DFT results

PBEsol+DMFT gives Y4FeGe8 (space group Pmm2) a largest local d moment surviving at long times in the paramagnet of 0.979 μ_B and a maximum equal-time d-shell moment of 1.924 μ_B.

HISS predicts that Mo at the W position (Mo_W) in Zr₂W₂C₃ (space group #166) (1 in 8) has an electronic density of states near the Fermi level (within about 0.4 eV) of 0.232 states/eV per atom.

PET-MAD-S 1.6 (machine-learned potential) predicts that Zr₄N₅ (space group #12) has a lowest Γ-point phonon frequency excluding acoustic modes (imaginary reported as negative) of 121.4 cm^-1.

r2SCAN+D3(BJ)-ATM gives tetragonal VIr an electronic density of states near the Fermi level (within about 0.2 eV) of 1.035 states/eV per atom and an average band velocity magnitude at EF of 4.553 10⁵ m/s.

DFT-LDA gives the (100) surface of HgP2 (space group Pna21) (14.7 Å film) (remark: doubtful: it includes the strain energy of another functional's geometry) a surface energy per unit area of 0.60 J/m².

hybrid DFT (HSE06) gives Ba2AlGa3O8 (space group P3) (remark: doubtful: the cell and its end members may not have kept one structure) an E_mix (ref. BaAl₂O₄ and BaGa₂O₄, both P6322) of 1.552 meV/atom.

DFT (PBEsol) gives Re4FeSi3 (space group I4/mcm) a ΔEf of -0.20 eV per atom.

SG4 predicts that the CsHg₂GaSe₄(001) surface (space group #23) (13.7 Å film) has a calculated band-gap energy of 1.65 eV.

DFT (r2SCAN) predicts that the CrAsSe(001) surface (space group #198) (6.0 Å film) has an ionization potential (IP) of 4.99 eV.

MACE-MPA-0+D3(BJ) (machine-learned potential) predicts that Ga substituting for Mg in chalcopyrite MgSiAs2 (space group I-42d) (1 in 16) has a substitutional energy of 0.48 eV.

DFT (PBEsol) gives V3Se4 (space group C2/m) (remark: not the ground state) an atomic volume of 17.1 Å³ per atom. In experiments on it, the volume is 18.24 Å³/atom (diffraction).

EV93 gives the (001) surface of KScTi2O6 (space group C2/c) (11.7 Å film) an electron affinity of 2.19 eV.

r2SCAN+SOC predicts that the (110) surface of MgTaPt2 (space group P4/mmm) (6.1 Å film) (remark: doubtful) has an electronic density of states near the Fermi level (within about 0.2 eV) of 0.518 states/eV per atom.

BLYP gives LuSi (space group P21/m) an electronic density of states near the Fermi level (within about 0.4 eV) of 0.489 states/eV per atom.

DFT (PBEsol) gives a neutral Zr vacancy (12-fold site) in Zr4O (space group Pm-3m) (40-atom cell, O-rich) a defect formation enthalpy ΔHf of 1.22 eV.

DFT (PBEsol) predicts that LaAl₃S₆ (space group #146) has a me* of 0.32 m_0.

PET-MAD-S 1.6 (machine-learned potential) gives Y3Sn3Ge (space group Cmcm) a Hill-averaged shear modulus GH of 36.79 GPa, a polycrystalline Young's modulus (Hill) of 91.85 GPa, a highest Γ-point phonon frequency of the simulation cell of 188.4 cm^-1, a Voigt-Reuss-Hill Poisson ratio ν_VRH of 0.248, a longitudinal wave velocity of the polycrystalline aggregate of 4.187 km/s and a transverse sound velocity vt of the polycrystalline aggregate of 2.422 km/s.

DFT (PBEsol) predicts that Au substituting for Cu in UCu2As2 (space group P-3m1) (1 in 12) has an electronic density of states near the Fermi level (within about 0.4 eV) of 1.038 states/eV per atom, a spin polarization near the Fermi level of 91.29 %, a total spin magnetic moment of the cell of 12 μ_B and a largest local spin magnetic moment μ_spin of 1.832 μ_B.

DFT (PBEsol) predicts that Eu substituting for K in rhombohedral KNbO3 (space group R3m) (1 in 9) (remark: doubtful) has a total spin magnetic moment of the cell of 6.499 μ_B and a largest local spin magnetic moment μ_spin of 6.595 μ_B.

r2SCAN+rVV10 gives the Ni₄Au₂Sn₇(100) surface (space group #12) (13.2 Å film) a work function of 4.61 eV.

HSEsol predicts that Cu at the Ga position (Cu_Ga) in CaRh₃GaGe (space group #187) (1 in 6) has an electronic density of states near the Fermi level (within about 0.4 eV) of 0.345 states/eV per atom.

DFT-LDA predicts that CaZnGa₃ (space group #107) has an electronic density of states near the Fermi level (within about 0.2 eV) of 0.228 states/eV per atom.

DFT (r2SCAN) predicts that Na at the Pb position (Na_Pb) (next to 1 S and 5 Te) in Pb₆STe₅ (space group #2) (1 in 12) has a cell length a of 4.528 Å, a lattice constant b of 7.880 Å, a c-axis length of 11.99 Å, an average nearest-neighbor distance at the 6-coordinate dopant site of 3.214 Å and a relative change in mean atomic volume of -1.022 %.

hybrid DFT (HSE06) predicts that the CaPd₄Ge₂(001) surface (space group #136) (5.8 Å film) has an electronic density of states near the Fermi level (within about 0.2 eV) of 0.326 states/eV per atom.